Calculated properties

Crystal & Symmetry & System & Theory & Remark & Result & measured \\
\hline
rhombohedral Sb$_3$Se$_4$ & R-3m, #166 & under uniaxial strain of -2.4% in the [11-20] direction & vdW-DF & - & DOS within ~0.2 eV of E$_F$ 0.378 states/eV per atom; uniaxial stress (tension positive) 0.283 GPa & - \\
orthorhombic TaCoNi$_2$ & Pmmn, #59 & - & GGA-PBEsol & - & volume 11.8 Å³ per atom & - \\
C2H7N3S2 & P-1 & - & r2SCAN+D3(BJ) & - & average electron effective mass 1.65 m_e & - \\
ZrTi2Se6 & C2/m & +1% biaxial strain in the (001) plane & HSE06+D3(BJ) & doubtful & calculated minimum direct energy gap 0.501 eV & - \\
tetragonal MgMnSn & P4/nmm, #129 & ferromagnetic order & v2-sregTM & - & DOS within ~0.4 eV of E$_F$ 0.607 states/eV per atom; spin polarisation in the vicinity of the Fermi level -25.22 %; largest local magnetic moment (spin contribution) 2.555 μB & - \\
cubic BaSrHgGe & F-43m, #216 & in the BaSrHgSn lattice & PET-OMAD-S (machine-learned potential) & - & longitudinal acoustic velocity (polycrystalline average) 2.639 km s⁻¹; polycrystalline transverse sound velocity 1.576 km s⁻¹; elastic-constant Debye temperature T$_D$ 161.2 K & - \\
monoclinic La$_3$B$_2$C$_2$N$_2$ & C2/m, #12 & (100) biaxial strain, ε$_∥$ = +1%, ε$_⊥$ = 0 & CHGNet 0.3.0 (machine-learned potential) & - & strain energy 1.498 meV/atom; half-trace of the in-plane stress tensor (compression negative) 1.414 GPa & - \\
PbCd4S5 & I4/mmm & - & N12 & - & DOS within ~0.2 eV of E$_F$ 0.066 states/eV per atom & - \\
trigonal Sb$_4$TeSe$_3$Cl$_4$ & P3m1, #156 & under biaxial strain of -1.6% in the (0001) plane & BEEF-vdW & - & calculated minimum direct energy gap 1.279 eV & - \\
rhombohedral ZnIrBr$_6$ & R-3, #148 & - & BEEF-vdW & doubtful: it includes the strain energy of another functional's geometry & formation energy per atom -0.50 eV/atom & - \\
monoclinic Li$_8$WSe$_3$O$_{16}$ & P2, #3 & - & mBJ & doubtful & hole effective mass m$_h$* harmonically averaged over directions 7.001 m_e & - \\
tetragonal CdTa$_2$Mo & P4/mmm, #123 & - & MS-B86bl & - & volume 17.8 Å³ per atom & - \\
orthorhombic La$_4$NiO$_8$ & Cmmm, #65 & under uniaxial strain of -0.5% in the [001] direction & r²SCAN & - & strain energy 0.187 meV/atom; uniaxial stress (tension positive) -0.714 GPa & - \\
rhombohedral NbAs$_6$O$_{12}$ & R-3, #148 & - & SevenNet-l3i5 (machine-learned potential) & - & volume 17.2 Å³ per atom & - \\
cubic Co$_4$CuSe$_8$ & F-43m, #216 & under biaxial strain of -1% in the (111) plane & GGA-PBEsol & - & DOS within ~0.4 eV of E$_F$ 0.528 states/eV per atom; strain energy 0.566 meV/atom; half-trace of the in-plane stress tensor (compression negative) -0.566 GPa & - \\
rhombohedral Bi2Se3 & R-3m & -0.5% uniaxial strain along [11-20] & rev-vdW-DF2 & - & calculated band-gap energy 0.18 eV & unstrained Bi2Se3 (tetradymite, R-3m): band gap 0.27 eV (298 K) \\
rhombohedral CaBr$_2$ & R-3m, #166 & in the SrBr$_2$ lattice & r2SCAN0 & - & calculated minimum direct energy gap 6.281 eV & - \\
monoclinic ordered Mg$_{0.5}$Zn$_{0.5}$Se & Cm, #8 & - & HSE & - & total-energy difference E − E(ordered Pmc21) 4.068 meV/atom & - \\
wolframite-type NiMoO$_4$ & - & +1.6% axial strain along [010] at fixed cross-section & HSE & - & calculated band-gap energy 3.19 eV & unstrained NiMoO4 (P2/c): band gap 1.7 eV (polycrystal, 295 K, optical reflectance edge) \\
Ru3Ir2Cu2 & R-3m & - & MACE-MPA-0 (machine-learned potential) & - & elastic constant C$_{44}$ 95.35 GPa; ν$_H$ 0.285; longitudinal acoustic velocity (polycrystalline average) 5.441 km s⁻¹; polycrystalline transverse sound velocity 2.986 km s⁻¹; elastic-constant Debye temperature T$_D$ 413.9 K & - \\
Ta3Nb2CrC6 & P3m1 & -4.5% uniaxial strain along [1-100], other dimensions held & PBEsol+DMFT & - & maximum PM-phase persistent d-shell moment 1.100 μB; largest equal-time local magnetic moment of any d shell 2.125 μB; quasiparticle mass enhancement 1.996 & - \\
cubic ordered Hf$_{0.5}$Zr$_{0.5}$W$_2$ & F-43m, #216 & - & HSE & - & calculated band-gap energy 0.00 eV & - \\
rhombohedral Mn$_2$Co$_4$AlSn & R-3m, #166 & - & r²SCAN & - & density ρ 8.301 g/cm3; mean NN distance 2.443 angstrom; a 4.105 angstrom; lattice parameter c 20.20 angstrom; mean Sn-site bond distance (CN = 8) 2.549 angstrom & - \\
tetragonal TiNbN & P4/nmm, #129 & in the ZrNbN lattice & PET-OMat-S (machine-learned potential) & - & elastic constant C$_{44}$ 67.52 GPa; ν$_H$ 0.301; longitudinal acoustic velocity (polycrystalline average) 5.820 km s⁻¹; polycrystalline transverse sound velocity 3.103 km s⁻¹; elastic-constant Debye temperature T$_D$ 422.2 K & - \\
trigonal Ru$_4$CuNi & P3m1, #156 & - & r²SCAN & - & volume 12.9 Å³ per atom & - \\
NbNi & P4/mmm & on the lattice of NbPd & r2SCAN-L & - & net spin moment 0.01 μB per atom & - \\
monoclinic TaNb$_3$AsP$_3$ & Cm, #8 & - & PET-MAD-S 1.6 (machine-learned potential) & - & lowest zone-center optical phonon frequency (negative if imaginary) 133.2 1/cm & - \\
SrIr2Si2 & I4/mmm & +3% uniaxial strain along [100], other dimensions held & HSEsol & - & DOS within ~0.2 eV of E$_F$ 0.202 states/eV per atom & - \\
InAl4Sb5 & Imm2 & - & revM06 & - & calculated band-gap energy 2.80 eV & - \\
orthorhombic YHfPt$_6$ & Amm2, #38 & - & r²SCAN & - & volume 16.6 Å³ per atom & - \\
trigonal TiRuBr$_6$ & P-31m, #162 & under biaxial strain of +1% in the (0001) plane & r2SCAN+rVV10 & - & volume 27.6 Å³ per atom & - \\
monoclinic GaAl$_2$P$_3$ & Cc, #9 & under uniaxial strain of -1% in the [100] direction & DD-PBE0 & - & calculated minimum direct energy gap 2.509 eV & - \\